DFT results

We ran rVV10 on Te2Se (P63mc, no. 186) and found that its computed smallest direct gap is 0.370 eV. When Lu2TeSeH2 (P-6m2) is calculated with HISS, the computed smallest direct gap is 2.544 eV. We ran DFT (LDA) on CsKS (P42/mmc) (on the lattice of CsRbS) and found that its computed smallest direct gap is 1.772 eV. We ran revPBE0 on Sn2As2Te5 (P-3m1, no. 164) (remark: doubtful) and found that its computed smallest direct gap is 0.767 eV. When SnGeSi4 (I-4m2, no. 119) (applied [110]–[001] shear of +3.6%) is calculated with hybrid DFT (HSE06), the computed smallest direct gap is 0.775 eV. When KCdSbCl6 (P312, no. 149) is calculated with HISS+SOC, the computed smallest direct gap is 4.386 eV. When SrTiP2O8 (C2/m, no. 12) is calculated with DD-RSH-CAM, the computed smallest direct gap is 6.659 eV. We ran evGW0@PBEsol on RbGaO2 (I-42d) and found that its computed smallest direct gap is 5.514 eV. When ZrSiO4 (I-4m2, no. 119) is calculated with hybrid DFT (HSE06), the computed smallest direct gap is 4.937 eV. We ran hybrid DFT (HSE06) on 2H-YCuO2 (ε_biax = +0.5% in the (0001) plane) and found that its computed smallest direct gap is 4.042 eV. We ran HSE12s on SrBi2ZrO6 (R3, no. 146) and found that its computed smallest direct gap is 4.392 eV. When CsCa2TaO5 (Immm, no. 71) is calculated with DFT (r2SCAN), the computed smallest direct gap is 3.831 eV. We ran hybrid DFT (HSE06) on In3GaN4 (I-42m) (+3% biaxial strain in the (001) plane, other dimensions held) and found that its computed smallest direct gap is 0.648 eV. We ran HISS on Al2PAs (P3m1, no. 156) (lattice fixed to that of Ga2PAs) and found that its computed smallest direct gap is 3.185 eV. We ran DD-RSH-CAM on NaCa2CsCl6 (R3) (on the lattice of NaSr2CsCl6) and found that its computed smallest direct gap is 8.613 eV. We ran HISS+SOC on HgInAlTe4 (I-4, no. 82) and found that its computed smallest direct gap is 1.543 eV, its harmonic mean of the directional hole effective masses is 0.217 m0, its shear modulus (VRH average) is 17.01 GPa, its Hill-averaged Young's modulus is 42.81 GPa, its C11 is 44.19 GPa and its C12 is 18.09 GPa. We ran hybrid DFT (HSE06) on chalcopyrite MgSiAs2 (ε_biax = +0.8% in the (100) plane) and found that its computed smallest direct gap is 1.892 eV. As measured, unstrained MgSiAs2 (I-42d) has a band gap of 1.83 eV. When Pb2CdSnSe4 (R-3m, no. 166) is calculated with hybrid DFT (HSE06), the computed smallest direct gap is 0.626 eV. When In2Al3As2Sb3 (Imm2, no. 44) is calculated with hybrid DFT (HSE06), the computed smallest direct gap is 1.218 eV and the harmonic mean of the directional hole effective masses is 0.175 m0. When ZrPd2O6 (P-31m, no. 162) is calculated with PBE0, the computed smallest direct gap is 3.526 eV. When RbK2LaBr6 (R3, no. 146) (lattice fixed to that of RbK2LaI6) is calculated with M05, the computed smallest direct gap is 5.942 eV. When Na3AsSe4 (I-43m, no. 217) (lattice fixed to that of Na3PSe4) is calculated with hybrid DFT (HSE06), the computed smallest direct gap is 1.582 eV. We ran DFT (LDA) on NaLiCdO2 (P3m1, no. 156) (ε_biax = -3% in the (11-20) plane) and found that its computed smallest direct gap is 0.982 eV. We ran GW (G0W0 from PBEsol) on wurtzite CdSe (uniaxial [1-100] strain of -1%) and found that its computed smallest direct gap is 1.191 eV. Experiment gives CdSe (P63mc) a band gap of 1.75 eV (n-type). We ran DD-RSH-CAM on NaKH2 (R3m) and found that its computed smallest direct gap is 5.978 eV. When ZnGeO3 (Amm2, no. 38) (uniaxial [010] strain of +2%) is calculated with DFT-PBEsol, the computed smallest direct gap is 1.400 eV. When YInO3 (Pnma) (-0.8% biaxial strain in the (010) plane) is calculated with DD-r2SCANH, the computed smallest direct gap is 5.385 eV. When Mg4CdZnO6 (P-3m1, no. 164) (uniaxial [0001] strain of -0.8%) is calculated with M06-HF, the computed smallest direct gap is 11.72 eV. We ran DFT-PBEsol on 2H delafossite CuAlO2 (ε_biax = -0.8% in the (10-10) plane) and found that its computed smallest direct gap is 2.422 eV. We ran B1WC on RbMgBi (P4/nmm, no. 129) (ε_biax = -1.5% in the (110) plane) and found that its computed smallest direct gap is 1.254 eV, its strain energy is 2.557 meV atom⁻¹ and its mean in-plane normal stress in the tension-positive convention is -0.752 GPa. We ran DFT (r2SCAN) on gamma-InSe (applied [1-100]–[0001] shear of +4.5%) and found that its computed smallest direct gap is 0.869 eV. When unstrained InSe (rhombohedral, R3m) is measured, the smallest direct gap is 1.35 eV. When Cs2HgTe (Fm-3m, no. 225) is calculated with hybrid DFT (HSE06), the computed smallest direct gap is 2.648 eV.